Simulation summary

trigonal Cs<sub>6</sub>Te<sub>2</sub>SeS (space group P3, trigonal); r²SCAN+SOC; volume: 47.8 Å³/atom
wurtzite ZnS (space group P63mc), +6.75% shear strain between [0001] and [11-20]; GGA-PBEsol; energy relative to the unstrained cell: 7.759 meV/atom; shear stress: 1.907 GPa
tetragonal AlBN<sub>2</sub> (space group P-4m2, tetragonal); HSEsol; calculated band gap: 4.31 eV
orthorhombic NdSeF (space group Cmme, orthorhombic), at the lattice parameters of NdTeF; r²SCAN; net magnetic moment: 0.00 μB/atom
trigonal silver aluminium sulfide (AgAlS<sub>2</sub>) (space group P3m1, trigonal); r²SCAN; lattice constant a: 3.512 Å; lattice constant c: 6.848 Å; density: 4.516 g/cm³; mean distance to the nearest neighbour: 2.409 Å; vs observed: a = 3.5, c = 6.84 Å (diffraction); AgAlS2 (chalcopyrite, I-42d): density 3.94 g/cm³
In2GaTe3 (space group P-3m1), +2% biaxial strain in the (0001) plane, other dimensions held; GGA-PBEsol; phonon-limited resistivity at 300 K: 31.2 μΩ cm
orthorhombic Be<sub>3</sub>HgS<sub>2</sub>Se<sub>2</sub> (space group Pmm2, orthorhombic); GW (G₀W₀@PBE); calculated band gap: 2.43 eV
Ti2HfMo2 (space group R-3m); GGA-PBEsol; density of states within about 0.2 eV of the Fermi level: 1.225 states/eV per atom; shear modulus (Hill average): 59.82 GPa; Young's modulus (Hill average): 159.5 GPa; elastic constant C11: 242.0 GPa; elastic constant C12: 139.1 GPa; elastic constant C13: 102.6 GPa
rhombohedral ZnRh<sub>3</sub>Y<sub>2</sub> (space group R-3m, rhombohedral); HSEsol; density of states within about 0.2 eV of the Fermi level: 0.436 states/eV per atom
2H-YCuO2 (space group P63/mmc); M11-L; calculated band gap: 2.86 eV; vs observed: YCuO2 (phase not stated): optical gap 3.5 eV
rhombohedral ScCdAsS (space group R3m, rhombohedral); AM05; volume: 26.5 Å³/atom
monoclinic YClBr<sub>2</sub> (space group C2/m, monoclinic); HSE06+D3; lattice constant a: 7.156 Å; lattice constant b: 12.05 Å; lattice constant c: 6.940 Å; density: 3.341 g/cm³; mean distance to the nearest neighbour: 2.717 Å; β of the conventional cell: 109.2 °
hexagonal Al<sub>3</sub>NP<sub>2</sub> (space group P6<sub>3</sub>mc, hexagonal), external pressure of 2.5 GPa; HSE; calculated smallest direct gap: 0.936 eV
trigonal ZnBeMgSe<sub>3</sub> (space group P3m1, trigonal), [1-100], [0001] shear strain component = +2.4%; HISS; calculated smallest direct gap: 3.656 eV
tetragonal RhZrHf<sub>2</sub> (space group P4/mmm, tetragonal); PET-MAD-S 1.6 (machine-learned potential); formation energy: -0.47 eV/atom
ZrPd2Ag (space group I4/mmm); HSE; formation energy: -0.67 eV/atom
GaAl2B2N5 (space group Imm2), at 2 GPa; HSE; calculated smallest direct gap: 4.156 eV
cubic InCo<sub>2</sub>Hf (space group Fm-3m, cubic); HSE; density of states within about 0.2 eV of the Fermi level: 0.407 states/eV per atom; spin polarisation near the Fermi level: -45.03 %; largest spin moment on one atom: 1.840 μB
Heusler GaRu<sub>2</sub>Nb; r²SCAN; density of states within about 0.2 eV of the Fermi level: 0.045 states/eV per atom
orthorhombic MgCa<sub>2</sub>AsSb (space group Cmc2<sub>1</sub>, orthorhombic), external pressure of 2 GPa; GGA-PBEsol (remark: doubtful); mean electronic relative permittivity: 10.31; long-wavelength refractive index (mean over directions): 3.211
tetragonal ordered Hf<sub>0.5</sub>Zr<sub>1.5</sub>Au (space group P4mm, tetragonal); GGA-PBEsol (remark: without LO-TO splitting); highest zone-center phonon frequency: 208 cm-1
monoclinic tin sesquioxide (Sn<sub>2</sub>O<sub>3</sub>) (space group C2/m, monoclinic), (001)-plane biaxial strain: -1%; HSE06+D3(BJ) (remark: without LO-TO splitting); highest zone-center phonon frequency: 705 cm-1
rhombohedral FeCsF<sub>6</sub> (space group R-3m, rhombohedral), at the lattice parameters of CsOsF<sub>6</sub>; B1WC; calculated band gap: 3.53 eV
tetragonal AlRuMn (space group P4/nmm, tetragonal); PET-OMat-S (machine-learned potential); elastic constant C44: 172.3 GPa; Poisson's ratio (Hill average): 0.272; longitudinal speed of sound in a polycrystal: 6.617 km/s; transverse speed of sound in a polycrystal: 3.702 km/s; elastic Debye temperature: 527.1 K
rhombohedral ordered Ge<sub>0.5</sub>Si<sub>0.5</sub>C (space group R3m, rhombohedral), external pressure of 10 GPa; HSE; calculated smallest direct gap: 2.938 eV
orthorhombic NiPtRu<sub>2</sub> (space group Cmmm, orthorhombic), (100)-plane biaxial strain: +0.8%; HSE03; calculated band gap: 0.00 eV
tetragonal AgAuSc (space group I4mm, tetragonal), [110] axis strained uniaxially by +1%; HSE12s; volume: 18.7 Å³/atom
orthorhombic lithium tetrafluoroborate (LiBF<sub>4</sub>) (space group Cmcm, orthorhombic); HSE; calculated band gap: 10.82 eV
orthorhombic Zn<sub>6</sub>Cu<sub>2</sub>Ag<sub>2</sub>LuLa (space group Imm2, orthorhombic), (010)-plane biaxial strain: -0.8%; r²SCAN (remark: without LO-TO splitting); highest zone-center phonon frequency: 242 cm-1
tetragonal Ru<sub>6</sub>WNbSi<sub>4</sub> (space group I4/mmm, tetragonal); SevenNet-l3i5 (machine-learned potential); bulk modulus: 243 GPa
monoclinic MgGeP<sub>2</sub>O<sub>8</sub> (space group C2/m, monoclinic); r²SCAN; static dielectric constant: 8.4
rhombohedral Zn<sub>4</sub>CdSSe<sub>4</sub> (space group R3m, rhombohedral); Stillinger-Weber (force field); bulk modulus: 67 GPa